Computed values

| Compound | Space group | System | Functional | Remark | Calculated E$_{gap}$ [eV] | observed |
|---|---|---|---|---|---|---|
| rhombohedral CdMnSeTe | R3m, No. 160 | +1% uniaxial strain along [0001] | DFT-PBEsol | not the ground state | 0.30 | - |
| orthorhombic ordered Nb$_{0.75}$Ta$_{0.25}$O$_{2}$ | Cmmm, No. 65 | on the lattice of Nb3VO8 | DFT-PBEsol | - | 0.00 | - |
| orthorhombic Co$_{2}$PtNi | Cmmm, No. 65 | - | DFT-PBEsol | - | 0.00 | - |
| trigonal In$_{2}$GaSeS$_{3}$ | P3m1, No. 156 | - | r2SCAN+rVV10 | - | 0.00 | - |
| Ni8SiGe3 | P-6m2 | - | DFT-r2SCAN | - | 0.00 | - |
| hexagonal NbMnSi | P-62m, No. 189 | - | WC | - | 0.00 | - |
| orthorhombic ordered PbTe$_{0.5}$S$_{0.5}$ | Ima2, No. 46 | on the lattice of In2TeS | DFT-PBE | - | 0.00 | - |
| rhombohedral Hf$_{2}$Ta$_{2}$NbC$_{5}$ | R-3m, No. 166 | - | rSCAN | - | 0.00 | - |
| paraelectric LN | - | - | DFT-r2SCAN | - | 2.96 | LiNbO3 (R3c): band gap 4.0 eV (approximate) |
| monoclinic In$_{3}$Cu$_{5}$O$_{4}$ | C2, No. 5 | - | DFT-r2SCAN | - | 0.00 | - |
| rhombohedral Sn$_{3}$Si$_{4}$C$_{3}$Ge$_{4}$ | R3m, No. 160 | at 2 GPa | DFT-r2SCAN | - | 0.00 | - |
| tetragonal LaCo$_{2}$GeSi | I4mm, No. 107 | -1.5% biaxial strain in the (110) plane | revPBE | - | 0.00 | - |
| trigonal ordered W$_{0.5}$Mo$_{0.5}$N | P3m1, No. 156 | +0.75% uniaxial strain along [0001] | DFT-r2SCAN | - | 0.00 | - |
| orthorhombic Pd$_{3}$Ag$_{3}$Sn$_{2}$ | Pmm2, No. 25 | -1.6% biaxial strain in the (100) plane | DFT-r2SCAN | - | 0.00 | - |
| rhombohedral VNbCSi | R3m, No. 160 | on the lattice of TiNbCSi | vdW-DF2 | - | 0.00 | - |
| ε-InSe | P-6m2 | - | GW (G0W0 from PBE) | - | 0.82 | band gap 1.31 eV (4 K, near-band-edge photoluminescence peak) |
| TiMo3Se4Te4 | P3m1 | +1% biaxial strain in the (0001) plane | SCAN | - | 0.00 | - |
| Sb2TiAlO6 | Pmm2 | at 7.5 GPa | HSEsol | - | 0.00 | - |
| hexagonal tungsten(VI) oxide | P6/mmm, No. 191 | - | DFT-PBEsol | - | 0.61 | WO3 (P6/mmm): band gap 2.81 eV (nanostructure, UV-vis diffuse reflectance) |
| monoclinic ZrNbMo$_{2}$N$_{4}$ | P2/m, No. 10 | +1.5% biaxial strain in the (001) plane, other dimensions held | DFT-r2SCAN | - | 0.00 | - |
| tetragonal ordered Ba$_{0.5}$Ca$_{0.5}$SnO$_{3}$ | P4/mmm, No. 123 | on the lattice of SrCaSn2O6 | revTPSS | - | 1.89 | - |
| indium(III) phosphide (InP) | - | - | revPBE | - | 0.45 | band gap 1.35 eV (cubic (-43m)) |
| monoclinic In$_{2}$GaSb$_{3}$ | Pm, No. 6 | +1.5% uniaxial strain along [001] | PW91 | - | 0.00 | - |
| GeHfN2 | R-3m | - | GW (G0W0 from PBEsol) | - | 0.51 | - |